Computed values

With HSE06 hybrid DFT, we obtain for Mg6NiO8 (space group Fm-3m) a length of lattice vector a of 8.320 Å, a density of 3.834 g/cc, a mean NN distance of 1.986 Å and an average distance from Mg to its 6 nearest neighbors of 2.087 Å.
With r2SCAN meta-GGA, we obtain for Ba substituting for Sr in SrLa2Ag (space group P4mm) (1 in 8) a length of lattice vector a of 3.848 Å, a lattice parameter c of 9.574 Å, a mean dopant–neighbour distance over the 13 closest atoms of 3.852 Å and a relative change in mean atomic volume of 0.627 %.
With GGA-PBEsol, we obtain for CeSeH (space group P63/mmc) a length of lattice vector a of 3.956 Å and a lattice parameter c of 7.748 Å. Experiment gives it a = 4.064 Å.
Calculations on P_Te in a sheet of GeInTe3 (16.7% P) with r2SCAN meta-GGA yield a length of lattice vector a of 6.970 Å, a thickness d from the bottommost to the topmost atom of 3.914 Å, an average distance from the dopant site to its nearest neighbor of 2.279 Å and a change in the in-plane area per atom of -5.374 %.
Calculations on CdCl6CrTl (space group P312, no. 149) with HSE06 hybrid DFT yield a length of lattice vector a of 6.563 Å, a lattice parameter c of 7.122 Å, a density of 3.635 g/cc, a mean NN distance of 2.493 Å and a closest atom–atom distance of 2.362 Å.
Calculations on Si substituting for As (site 3 of 3) in U2Cu2As3O (space group P4/nmm) (16.7% Si) with GGA-PBEsol yield a length of lattice vector a of 3.850 Å, a lattice parameter c of 17.48 Å, a mean dopant–neighbour distance over the 4 closest atoms of 2.421 Å and a relative change in mean atomic volume of -1.029 %.
With r2SCAN meta-GGA, we obtain for Ag_Ru in hcp ruthenium metal (2.78% Ag) a length of lattice vector a of 2.706 Å, a lattice parameter c of 4.280 Å, a mean dopant–neighbour distance over the 12 closest atoms of 2.729 Å and a relative change in mean atomic volume of 0.613 %.
With r2SCAN meta-GGA, we obtain for In_Hg in Cu2GeHgSe2Te2 (space group C2, no. 5) (1 in 4) a length of lattice vector a of 12.98 Å, a unit-cell edge length b of 6.010 Å, a lattice parameter c of 5.997 Å, a mean dopant–neighbour distance over the 4 closest atoms of 2.747 Å and a relative change in mean atomic volume of 0.933 %.
Calculations on MnCr2WO8 (space group Cmmm) with r2SCAN meta-GGA yield a length of lattice vector a of 6.367 Å, a unit-cell edge length b of 6.468 Å, a lattice parameter c of 5.918 Å, a density of 6.415 g/cc, a mean NN distance of 1.918 Å and an average distance from Cr to its 6 nearest neighbors of 1.962 Å.
Calculations on Ba3PoSe2 (space group P-3m1, no. 164) with r2SCAN meta-GGA yield a length of lattice vector a of 4.818 Å and a lattice parameter c of 11.87 Å.
Calculations on Ga substituting for Zn in Mg2ZnS2Se (space group Cmc21) (1 in 8) with HSE06 hybrid DFT yield a length of lattice vector a of 12.08 Å, a unit-cell edge length b of 7.009 Å, a lattice parameter c of 6.548 Å, a mean dopant–neighbour distance over the 4 closest atoms of 2.548 Å and a relative change in mean atomic volume of 0.879 %.
With r2SCAN meta-GGA, we obtain for Cd_Cu in CuKTe (space group P6_3/mmc, no. 194) (1 in 8) a length of lattice vector a of 4.504 Å, a lattice parameter c of 10.14 Å, a mean dopant–neighbour distance over the 3 closest atoms of 2.785 Å and a relative change in mean atomic volume of 3.722 %.
With r2SCAN meta-GGA, we obtain for Ge5Si2Sn (space group I-4, no. 82) a length of lattice vector a of 5.721 Å and a lattice parameter c of 11.41 Å.
Calculations on AlNb2Ru3 (space group P4/mmm, no. 123) with r2SCAN meta-GGA yield a length of lattice vector a of 3.110 Å, a lattice parameter c of 9.280 Å, a density of 9.543 g/cc, a mean NN distance of 2.676 Å and a closest atom–atom distance of 2.653 Å.
Calculations on Be6NiZn (space group R-3m, no. 166) with r2SCAN meta-GGA yield a length of lattice vector a of 3.677 Å, a lattice parameter c of 18.17 Å, a density of 4.171 g/cc, a mean NN distance of 2.187 Å and a closest atom–atom distance of 2.158 Å.
Calculations on Ga_Sb in famatinite (Cu3S4Sb) (1 in 4) with r2SCAN meta-GGA yield a length of lattice vector a of 5.332 Å, a lattice parameter c of 10.69 Å, a mean dopant–neighbour distance over the 4 closest atoms of 2.296 Å and a relative change in mean atomic volume of -1.969 %.
Calculations on CoNdSi3 (space group I4mm, no. 107) with GGA-PBEsol yield a length of lattice vector a of 4.044 Å and a lattice parameter c of 9.537 Å.
With r2SCAN meta-GGA, we obtain for AsB5N3P (space group Imm2, no. 44) a length of lattice vector a of 2.864 Å, a unit-cell edge length b of 2.875 Å and a lattice parameter c of 20.23 Å.
Calculations on Sc_Al in AlCo2Si2 (space group P-3m1, no. 164) (1 in 9) with r2SCAN meta-GGA yield a length of lattice vector a of 3.918 Å, a lattice parameter c of 4.588 Å, a mean dopant–neighbour distance over the 6 closest atoms of 2.442 Å and a relative change in mean atomic volume of 1.359 %.
Calculations on Nb substituting for Sn in LiNbO3-type ZnSnO3 (space group R3c) (7.14% Nb) with r2SCAN meta-GGA yield a length of lattice vector a of 5.279 Å, a lattice parameter c of 14.06 Å, a mean dopant–neighbour distance over the 6 closest atoms of 2.010 Å and a relative change in mean atomic volume of 0.605 %.
Calculations on In_Zn in SrZn2 (space group P6/mmm, no. 191) (1 in 24) with r2SCAN meta-GGA yield a length of lattice vector a of 4.510 Å, a lattice parameter c of 4.320 Å, a mean dopant–neighbour distance over the 3 closest atoms of 2.702 Å and a relative change in mean atomic volume of 1.198 %.
Calculations on P_N (site 1 of 4) in N8Sc5Y3 (space group C2/m, no. 12) (1 in 16) with r2SCAN meta-GGA yield a length of lattice vector a of 21.76 Å, a unit-cell edge length b of 3.339 Å, a lattice parameter c of 5.792 Å, a mean dopant–neighbour distance over the 6 closest atoms of 2.491 Å and a relative change in mean atomic volume of 3.835 %.
Calculations on Hf2O6SnSr (space group R3, no. 146) with HSE06 hybrid DFT yield a length of lattice vector a of 5.515 Å and a lattice parameter c of 18.24 Å.
Calculations on Mg_Cd (site 2 of 2) in Cd2HgSe3 (space group R3, no. 146) (1 in 8) with r2SCAN meta-GGA yield a length of lattice vector a of 7.514 Å, a lattice parameter c of 21.26 Å, a mean dopant–neighbour distance over the 4 closest atoms of 2.584 Å and a relative change in mean atomic volume of -0.773 %.
Calculations on Ni_Pd in AgAuInPd (space group I-4m2, no. 119) (1 in 8) with r2SCAN meta-GGA yield a length of lattice vector a of 4.209 Å, a lattice parameter c of 7.797 Å, a mean dopant–neighbour distance over the 12 closest atoms of 2.869 Å and a relative change in mean atomic volume of -0.743 %.
With r2SCAN meta-GGA, we obtain for Ge2Si2TaTi3 (space group Pmm2, no. 25) a length of lattice vector a of 3.632 Å, a unit-cell edge length b of 4.549 Å and a lattice parameter c of 7.495 Å.
With r2SCAN meta-GGA, we obtain for Sb_Hf in cubic hafnium(IV) nitride (space group I-43d, no. 220) (1 in 12) a length of lattice vector a of 6.746 Å, a mean dopant–neighbour distance over the 8 closest atoms of 2.393 Å and a relative change in mean atomic volume of 1.799 %.
With r2SCAN meta-GGA, we obtain for Mo substituting for V in D022 VPd3 (space group I4/mmm) (12.5% Mo) a length of lattice vector a of 3.853 Å, a lattice parameter c of 7.827 Å, a mean dopant–neighbour distance over the 12 closest atoms of 2.736 Å and a relative change in mean atomic volume of 0.408 %.
With r2SCAN meta-GGA, we obtain for AgCr2H4O10Sc (space group P-1, no. 2) a length of lattice vector a of 5.584 Å, a unit-cell edge length b of 6.038 Å and a lattice parameter c of 7.320 Å.
With r2SCAN meta-GGA, we obtain for Ir substituting for Ta in α-Ta2C (space group P-3m1) (5.56% Ir) a length of lattice vector a of 3.105 Å, a lattice parameter c of 4.910 Å, a mean dopant–neighbour distance over the 3 closest atoms of 2.213 Å and a relative change in mean atomic volume of -1.010 %.
Calculations on In_Au in AuRh3Y2 (space group R-3m, no. 166) (1 in 4) with r2SCAN meta-GGA yield a length of lattice vector a of 5.450 Å, a lattice parameter c of 12.91 Å, a mean dopant–neighbour distance over the 6 closest atoms of 2.658 Å and a relative change in mean atomic volume of 1.099 %.
With r2SCAN meta-GGA, we obtain for AsGa2InP2 (space group Pmm2, no. 25) a length of lattice vector a of 3.996 Å, a unit-cell edge length b of 4.004 Å, a lattice parameter c of 17.12 Å, a density of 4.744 g/cc, a mean NN distance of 2.424 Å and an average distance from Ga to its 4 nearest neighbors of 2.414 Å.